DFT results

Q: What does r2SCAN+rVV10 give for Ca2BrCl3 (space group P21)?
A: The formation energy is -2.66 eV/atom.

Q: What does r2SCAN give for AcPdSn (space group Pnma)?
A: The formation energy is -0.90 eV/atom.

Task: estimate the r2SCAN+rVV10 result for LiLuSn2Se4 (space group Cmmm).
Answer: formation energy -1.14 eV/atom

Q: What does r2SCAN+rVV10 give for barium metaniobate (BaNb2O6) (space group Pbcn)?
A: The formation energy is -3.13 eV/atom.

Task: estimate the r2SCAN result for europium hexaboride (EuB6) (space group Pm-3m).
Answer: formation energy -0.55 eV/atom

Task: estimate the HSE06 result for silver(I) telluride (Ag2Te) (space group Cmcm).
Answer: formation energy -0.14 eV/atom
Experimentally, Ag2Te (P21/c) has a formation enthalpy of -0.129 eV per atom.

Q: What does rev-vdW-DF2 give for MgHCl (space group P4/nmm)?
A: The formation energy is -1.04 eV/atom.

Q: What does r2SCAN give for scheelite-type samarium vanadate?
A: The formation energy is -3.27 eV/atom.

Q: What does r2SCAN give for RaZrO3 (space group Pm-3m)?
A: The formation energy is -3.52 eV/atom.

Task: estimate the PBEsol result for La2Ni2Br (space group Ama2).
Answer: formation energy -0.82 eV/atom

Task: estimate the r2SCAN result for Zr3Nb4Zn (space group P4/mmm).
Answer: formation energy -0.06 eV/atom

Task: estimate the HSE06 result for lithium orthoniobate (Li3NbO4) (space group C2).
Answer: formation energy -2.50 eV/atom

Q: What does PBE give for MgSnTeO6 (space group P312)?
A: The formation energy is -1.52 eV/atom.

Q: What does r2SCAN give for lithium pyrosilicate (Li6Si2O7) (space group P-421m)?
A: The formation energy is -2.61 eV/atom.

Q: What does HSE06 give for YZn3N3 (space group P63/m)?
A: The formation energy is -0.46 eV/atom.

Q: What does r2SCAN give for Li2Ag (space group P-3m1)?
A: The formation energy is -0.13 eV/atom.